InAlSb2 (space group P4/mmm); BEEF-vdW; density of states within about 0.2 eV of the Fermi level: 0.587 states/eV per atom
LaNi3Si (space group No. 99); GGA-PBEsol; resistivity times mean free path, ρλ (in the basal plane): 12.83 10⁻¹⁶ Ω m²; resistivity times mean free path, ρλ (along c): 12.20 10⁻¹⁶ Ω m²; Poisson's ratio (Hill average): 0.357; longitudinal speed of sound in a polycrystal: 4.975 km/s; transverse speed of sound in a polycrystal: 2.344 km/s; elastic Debye temperature: 316.2 K
Al3As2Sb (space group No. 31); r²SCAN; formation energy: -0.49 eV per atom
NaLi2Ag3C6 (space group No. 155); LDA; bulk modulus: 45 GPa
Si3N2O3 (space group No. 63); GGA-PBEsol; electron effective mass: 0.50 electron masses
Sr2CaF6 (space group Immm); optB88-vdW; electron effective mass: 0.52 electron masses
MnAg2 (space group No. 129), on the lattice of TiAg2; SevenNet-l3i5 (machine-learned potential); lowest optical phonon at the zone centre (negative if imaginary): 55.67 cm⁻¹
Y3Co2Pd (space group P4/mmm); HSE; magnetic moment: 0.18 μB per atom
V4CrFe (space group No. 123), +2% biaxial strain in the (001) plane; BEEF-vdW; volume: 12.8 Å³ per atom
Ag8TeF6 (space group No. 148); GGA-PBEsol; density of states within about 0.4 eV of the Fermi level: 0.154 states/eV per atom; shear modulus (Hill average): 12.56 GPa; Young's modulus (Hill average): 35.08 GPa; elastic constant C11: 60.99 GPa; elastic constant C12: 41.39 GPa; elastic constant C13: 67.87 GPa
BaIrNiAu (space group R3m); GGA-PBEsol; formation energy: -0.09 eV per atom
Ti5MoSi2 (space group No. 115); PET-MAD-S 1.6 (machine-learned potential); formation energy: -0.51 eV per atom
Ba5Ta4O15 (space group P-3m1); r²SCAN; lowest optical phonon at the zone centre (negative if imaginary): 66.38 cm⁻¹
HfSnSe4 (space group No. 10), on the lattice of HfTiSe4; LDA; calculated band gap: 0.00 eV
SrCoS2O8 (space group C2/m); r²SCAN (remark: doubtful); hole mass (harmonic mean over directions): 8.503 m_e
CoTiO3 (space group R-3); LDA; density of states within about 0.2 eV of the Fermi level: 0.751 states/eV per atom; spin polarisation near the Fermi level: -100 %; largest spin moment on one atom: 2.493 μB; vs measured: ordered moment 3.08 μB (ilmenite, for Co, 1.5 K, neutron powder diffraction)